Simulation summary

[rev-vdW-DF2] Mo2SnSe6 [Cm], -2.4% biaxial strain in the (001) plane: calculated band gap Eg = 0.0 eV
[GGA-PBEsol] Ti4AgAl5 [P4/mmm, #123], +2.4% uniaxial strain along [001], other dimensions held: R(589 nm) = 52.33 %, RI at 589 nm = 3.302, extinction coefficient at 589 nm = 3.033, RI at 193 nm = 1.171, extinction coefficient at 193 nm = 2.585
[HSE06] ordered Mg2PdGa0.5Al0.5 [P-6m2, #187]: electronic density of states near the Fermi level (within about 0.2 eV) = 0.226 states/eV per atom
[evGW0@r2SCAN] YSc4AlN6 [P3m1, #156]: calculated band gap Eg = 1.1 eV
[HSE06] Ti2CoRuSi2 [R3m, #160]: electronic density of states near the Fermi level (within about 0.2 eV) = 0.465 states/eV per atom
[GGA-PBEsol] SrSbAsO6 [P-31m]: formation energy per atom = -1.9 eV per atom
[HSE06] SnPtS4 [P-4m2, #115]: V/N = 22 Å3/atom
[r²SCAN] HfNb3CN2 [Imm2]: electronic density of states near the Fermi level (within about 0.2 eV) = 0.419 states/eV per atom
[r2SCAN+D4] C2Cl4N3P [Cmcm], +0.75% biaxial strain in the (010) plane: V/N = 20 Å3/atom
[SevenNet-l3i5 (machine-learned potential)] ordered TaPtAl0.5In0.5 [P-4m2, #115]: lowest ω_opt(Γ) (< 0 if imaginary) = 66.78 1/cm
[Tersoff (force field)] SC16 gallium monoarsenide: V/N = 20 Å3/atom; vs experimental value: GaAs (F-43m): volume 22.59 Å³/atom (diffraction)
[GGA-PBEsol] Rb3K2LiAs2 [R-3m]: lowest ω_opt(Γ) (< 0 if imaginary) = 38.16 1/cm
[SevenNet-l3i5 (machine-learned potential)] Pt4FeZn3 [I4/mmm, #139]: V/N = 14 Å3/atom
[GGA-PBEsol] Gd3AlO [P-4m2, #115], at 1.5 GPa: lattice parameter along the a axis = 4.699 Å, c-axis lattice parameter = 4.702 Å, D_calc = 8.234 g/cm3, average distance from each atom to its closest neighbor = 2.544 Å, minimum distance from Al to its nearest neighbors = 3.319 Å, maximum first-shell Al–neighbour separation r_max = 3.328 Å
[BEEF-vdW] Au4InSb3 [Cmmm, #65], +1.5% biaxial strain in the (010) plane: calculated band gap Eg = 0.0 eV
[r²SCAN] ordered Fe2CoSn0.25Ge0.75 [P-43m, #215]: electronic density of states near the Fermi level (within about 0.4 eV) = 0.641 states/eV per atom, spin polarisation near the Fermi level = -41.05 %, modulus of rigidity (Hill average) = 74.84 GPa, Young's modulus (Voigt–Reuss–Hill average) = 195.2 GPa, elastic modulus C11 = 209.4 GPa, elastic modulus C12 = 144.8 GPa
[HSE06] tetragonal yttrium disilicide, +1.2% biaxial strain in the (001) plane: electronic density of states near the Fermi level (within about 0.2 eV) = 0.329 states/eV per atom, strain energy per atom = 1.515 meV per atom, mean in-plane normal stress in the tension-positive convention = 0.495 GPa
[r²SCAN] nickel trialuminide [Pmmm, #47], -0.8% biaxial strain in the (001) plane (remark: without LO-TO splitting): highest Γ-point phonon frequency = 389 1/cm
[r²SCAN] Mg4In3Sn [P4/mmm, #123] (remark: doubtful): electronic density of states near the Fermi level (within about 0.2 eV) = 0.388 states/eV per atom
[GGA-PBEsol] UCu2Sn2 [P4/nmm]: formation energy per atom = 0.1 eV per atom
[TASK] Cd3MnTe4 [R3m], spins alternating (10-10) planes: maximum spin magnetic moment on a single atom = 4.536 μB
[rev-vdW-DF2] ReTiS4 [R3m, #160]: electronic density of states near the Fermi level (within about 0.2 eV) = 0.751 states/eV per atom
[rev-vdW-DF2] WSSe [P-6m2], +0.5% biaxial strain in the (0001) plane: average electron effective mass = 0.44 m_e
[HSE06] SrGeH6 [R-3m]: V/N = 10 Å3/atom